First-principles data

crystal; symmetry; method; result; experimental value
Ba6Pd2Ag; P-31m; r²SCAN; "R(450 nm) 32 %; R(550 nm) 47 %; R(633 nm) 60 %; R(650 nm) 60 %"; -
Sc8SbTe3; Pm; r²SCAN; E_form -0.92 eV atom⁻¹; -
Ac2MgSnO6; P2_1/c; r2SCAN shifted to the HSE06 gap; "direct-transition absorption onset at α = 1 × 10⁴ cm⁻¹ 5.66 eV; calculated absorption threshold measured from the band-gap energy 0.28 eV; direct-transition absorption onset at α = 10 × 10⁴ cm⁻¹ 6.22 eV; 589 nm absorption coefficient due to k-conserving transitions 0.00 per μm; maximum theoretical PV efficiency for a 0.5-micrometer-thick absorber (direct absorption only) 0.0 %"; -
CsNiVBr6; C2; r2SCAN+U+rVV10; "hole effective mass at 6 degrees from the crystallographic a direction 10 m0; hole effective mass along [010] 18 m0; hole effective mass m_h* at 6° from the (001) normal 47 m0"; -
MgTi3Ni4; R-3m; r²SCAN; "R(450 nm) 49 %; R(550 nm) 46 %; R(633 nm) 41 %; R(650 nm) 40 %"; -
Sr2PtBr; P2_1/m; r2SCAN+rVV10; calculated band gap 0.00 eV; -
CaSc2Zn3; P4/mmm; r²SCAN; "unscreened Drude plasma energy 4.02 eV; minimum principal-axis bare plasma energy ħω_p,min 2.81 eV; energy of the lowest plasmon mode 12.63 eV; localized surface plasmon resonance quality factor −ε_1/ε_2 at 633 nm 0.08; solar absorptance of an opaque sample 44 %; visible transmittance T_vis at a film thickness of 10 nm 33 %"; -
RbCd(CO3)F; P-6m2; HSE06; calculated band gap 3.58 eV; optical gap = 5.05 eV (powder, diffuse reflectance)
Cr(SO4)2; R3; r2SCAN+U; volume per atom 12.5 Å^3/atom; -
C9H11FN2O3; P-1; r2SCAN+rVV10; volume per atom 8.5 Å^3/atom; -
Sr3LaMnCrO8; Amm2; r2SCAN+U; "pressure derivative of the band gap 5.7 meV/GPa; calculated dE_g/d ln V -0.83 eV; calculated dE_g^dir/d ln V -1.59 eV; volume dependence of the magnetic moment, ∂ln m/∂ln V 0.37; inverse volume compressibility 147 GPa"; -
IrIn2Sn; Cmcm; r²SCAN; ⟨ε_2^inter⟩ (800–2500 nm) 38; -
C8H4N8; P2_1; r2SCAN+rVV10; "⟨V_Bader⟩(C) 9.8 Å³; ⟨V_Bader⟩(H) 6.6 Å³; ⟨V_Bader⟩(N) 13.4 Å³"; -
Cr4RuIr; F-43m; r²SCAN; "Drude plasma energy ħΩ_p 4.58 eV; root mean square (RMS) electron velocity on the Fermi surface 3.64 ×10⁵ m/s; product of resistivity and mean free path 10.1 ×10⁻¹⁶ Ω m²"; -
CoAuSn4; P4/mmm; r²SCAN; "saturation magnetisation μ_0M_s 0.044 T; spin polarisation at the Fermi level 7 %"; -
Ba3Ge2Bi2; Immm; r2SCAN+rVV10; "perceptual lightness L* 65; a* value 3; b* value -5; CIELAB chroma C* 6"; -
Tc2O3Br4; C2/m; r2SCAN+rVV10; maximum spin moment within an atomic sphere 0.64 Bohr magnetons; -
Cs3KTc2O8; C2/m; r²SCAN; average technetium spin moment with its induced spin polarisation included 1 Bohr magnetons; -
HfCoGe2; P4/nmm; r²SCAN; "V_zz(Hf) -9.71 ×10²¹ V/m²; quadrupole asymmetry parameter for hafnium 0.16; Hf NQCC (absolute value) 791 MHz; highest nuclear quadrupole resonance frequency of hafnium 169 MHz; V_zz(Co) -1.85 ×10²¹ V/m²; quadrupole asymmetry parameter for cobalt 0.88"; -
BaLa2MnS5; I4/mcm; r²SCAN; average manganese spin moment with its induced spin polarisation included 4.96 Bohr magnetons; -
Ga2Te3; Imm2; r2SCAN+rVV10; bulk modulus K 30 GPa; -
Y3BiSe6; P2_1/m; r2SCAN+rVV10; "hole eff. mass (7° from c) 0.60 m0; hole effective mass along [010] 1.4 m0; effective mass of holes at 7° to the bc-plane normal 5.0 m0"; -
LiSr4B3N6; Im-3m; r²SCAN; "2p orbital population per B atom (occupied states) 1.6; occupied B 2p band center relative to the valence band maximum -3.14 eV; 2p orbital population per N atom (occupied states) 4.4; occupied N 2p band center relative to the valence band maximum -2.27 eV"; -
Zr2NiGa8; P4/mmm; r²SCAN; "imaginary dielectric function ε_2 (interband only) at 3 eV 20; imaginary dielectric function ε_2 (interband only) at 5 eV 11"; -
Hf2Ti3Sn; Fmmm; r²SCAN; interstitial electron count per f.u. 0.07; -
ThMn2Ge2; I4/mmm; r²SCAN; "⟨V_Bader⟩(Th) 23.4 Å³; ⟨V_Bader⟩(Mn) 13.9 Å³; ⟨V_Bader⟩(Ge) 21.5 Å³"; -
Co3Ir2; C2/m; r²SCAN; DOS at the Fermi level 1.07 per eV per atom; -
CaNi4Ag; F-43m; r²SCAN; "imaginary dielectric function ε_2 (interband only) at 0.5 eV 100; imaginary dielectric function ε_2 (interband only) at 0.75 eV 60; imaginary dielectric function ε_2 (interband only) at 1 eV 43; imaginary dielectric function ε_2 (interband only) at 1.25 eV 28; imaginary dielectric function ε_2 (interband only) at 1.5 eV 25; imaginary dielectric function ε_2 (interband only) at 2 eV 20"; -
Sr2IrAuAl4; Amm2; r²SCAN; "R(450 nm) 40 %; R(550 nm) 46 %; R(633 nm) 57 %; R(650 nm) 58 %"; -
Ca2La3Sb3; P6_3/mcm; r2SCAN+rVV10; "site-resolved magnetic moment (Ca) 0.13 Bohr magnetons; site-resolved magnetic moment (La) 0.17 Bohr magnetons; site-resolved magnetic moment (Sb) -0.03 Bohr magnetons"; -
CrFe14Co; Cmmm; r²SCAN; calculated band gap 0.00 eV; -
CsK2TlI4; P2/m; r2SCAN+rVV10; "5p orbital population per Cs atom (occupied states) 6.0; occupied Cs 5p band center relative to the valence band maximum -7.10 eV; 3p orbital population per K atom (occupied states) 6.0; occupied K 3p band center relative to the valence band maximum -12.60 eV; 6s orbital population per Tl atom (occupied states) 2.0; occupied Tl 6s band center relative to the valence band maximum -3.72 eV"; -